* Sr6SeTe5 (C2/m), iodine atom occupying a tellurium lattice site (I_Te) (site 1 of 3), 1 in every 15 substituted: PBEsol computed maximum bandgap in the neighbourhood of the Fermi energy 1.629 eV, computed occupied-unoccupied gap 0.000 eV
* α-Zn3V2O8, titanium atom occupying a zinc lattice site (Ti_Zn) (site 2 of 2), 1 in every 6 substituted: PBEsol computed maximum bandgap in the neighbourhood of the Fermi energy 2.478 eV, computed occupied-unoccupied gap 0.000 eV; vs measured: undoped Zn3V2O8 (Cmce): band gap = 2.96 eV (powder, UV-vis absorption edge with integrating sphere)
* ScAg2ZnF7 (Imm2), cadmium atom occupying a zinc lattice site (Cd_Zn), 1 in every 4 substituted: HSE06 computed maximum bandgap in the neighbourhood of the Fermi energy 3.858 eV, computed occupied-unoccupied gap 3.858 eV
* Cd2ZnS2Se (R3), neutral sulfur vacancy (V_S) (next to 2 Cd and 2 Zn), 48-atom supercell: HSE06 computed maximum bandgap in the neighbourhood of the Fermi energy 1.958 eV, computed occupied-unoccupied gap 1.958 eV
* InAl3B2As6 (P1): HSE06 computed maximum bandgap in the neighbourhood of the Fermi energy 0.615 eV, computed occupied-unoccupied gap 0.615 eV
* Sn3PtS5Se3 (Pm), nitrogen atom occupying a sulfur lattice site (N_S) (site 1 of 5), 1 in every 10 substituted: DD-RSH-CAM computed maximum bandgap in the neighbourhood of the Fermi energy 1.386 eV, computed occupied-unoccupied gap 1.386 eV, total magnetic moment per cell 1 μB, largest local spin magnetic moment μ_spin 0.825 μB
* Rb2LiAlH6 (P-3m1), neutral aluminum antisite on the lithium site (Al_Li), 60-atom supercell: r2SCAN+rVV10 computed maximum bandgap in the neighbourhood of the Fermi energy 2.316 eV, computed occupied-unoccupied gap 0.272 eV
* Ga2TeS, neutral sulfur antisite on the tellurium site (S_Te) in a sheet, 32-atom supercell: HSE06 computed maximum bandgap in the neighbourhood of the Fermi energy 2.098 eV, computed occupied-unoccupied gap 2.098 eV
* Sr4PBiO (I4mm), tin atom occupying a bismuth lattice site (Sn_Bi), 1 in every 5 substituted: OFR2 computed maximum bandgap in the neighbourhood of the Fermi energy 1.072 eV, computed occupied-unoccupied gap 0.000 eV
* Cd3Hg2ZnSe6 (Pm): HSE06 computed maximum bandgap in the neighbourhood of the Fermi energy 0.912 eV, computed occupied-unoccupied gap 0.912 eV
* SrTa2O6 (P4/mmm): HLE16 computed maximum bandgap in the neighbourhood of the Fermi energy 2.112 eV, computed occupied-unoccupied gap 2.112 eV; vs measured: SrTa2O6 (Pnma): band gap = 4.4 eV (powder, diffuse-reflection absorption spectroscopy)
* CdZn5O6 (P31m), neutral cadmium antisite on the zinc site (Cd_Zn) (site 2 of 2), 36-atom supercell: B1WC computed maximum bandgap in the neighbourhood of the Fermi energy 1.743 eV, computed occupied-unoccupied gap 1.743 eV
* Rb2AuBi (Cmcm): PBEsol computed maximum bandgap in the neighbourhood of the Fermi energy 0.875 eV, computed occupied-unoccupied gap 0.875 eV
* Ag2CuPSe4 (I-4), silicon atom occupying a phosphorus lattice site (Si_P), 1 in every 5 substituted: optB88-vdW computed maximum bandgap in the neighbourhood of the Fermi energy 0.421 eV, computed occupied-unoccupied gap 0.000 eV
* BeGePAs (Cc): PBEsol+D3 computed maximum bandgap in the neighbourhood of the Fermi energy 0.661 eV, computed occupied-unoccupied gap 0.661 eV
* Ag2HgSnTe4 (I-42m): HSE06 computed maximum bandgap in the neighbourhood of the Fermi energy 0.259 eV, computed occupied-unoccupied gap 0.259 eV
* Rb4HCl3 (Cmmm), iodine atom occupying a chlorine lattice site (I_Cl) (site 1 of 2), 1 in every 12 substituted: r2SCAN computed maximum bandgap in the neighbourhood of the Fermi energy 4.088 eV, computed occupied-unoccupied gap 4.088 eV
* BaMnCO3F2 (P63/m): DD-r2SCANH computed maximum bandgap in the neighbourhood of the Fermi energy 7.636 eV, computed occupied-unoccupied gap 7.636 eV, largest local spin magnetic moment μ_spin 4.414 μB
* KCrS2O8 (P-3), F substituting for O (4-fold site), 1 in 24: r2SCAN computed maximum bandgap in the neighbourhood of the Fermi energy 2.253 eV, computed occupied-unoccupied gap 0.061 eV
* Ga5As3Sb2 (Cm): PBE0 computed maximum bandgap in the neighbourhood of the Fermi energy 1.297 eV, computed occupied-unoccupied gap 1.297 eV; vs measured: GaAs0.6Sb0.4 (alloy, F-43m): band gap = 0.95 eV (298 K, E0 transition; flash-evaporated films and bulk samples, optical measurement)
* CdSnWO6 (P42nm), neutral Cd vacancy, 36-atom cell: HISS (remark: doubtful: the moment doesn't fit the electron count, so bands are partly filled on this k-mesh) computed maximum bandgap in the neighbourhood of the Fermi energy 2.624 eV, computed occupied-unoccupied gap 0.000 eV, total magnetic moment per cell 1 μB, largest local spin magnetic moment μ_spin 0.523 μB
* BaV2O6 (C2/m), neutral oxygen vacancy (Vac_O) (site 3 of 3), 27-atom supercell: DD-r2SCANH (remark: doubtful) computed maximum bandgap in the neighbourhood of the Fermi energy 2.829 eV
* GaAl6PAs6 (R3m), neutral aluminum self-interstitial (Al_i), 42-atom supercell: MS1 computed maximum bandgap in the neighbourhood of the Fermi energy 0.342 eV, computed occupied-unoccupied gap 0.000 eV
* Cd12Zn4S4AsSe11 (P3m1): PBEsol0 (remark: doubtful: the cells may be in different spin or electronic states, so their differences needn't come from the stated change) computed maximum bandgap in the neighbourhood of the Fermi energy 1.043 eV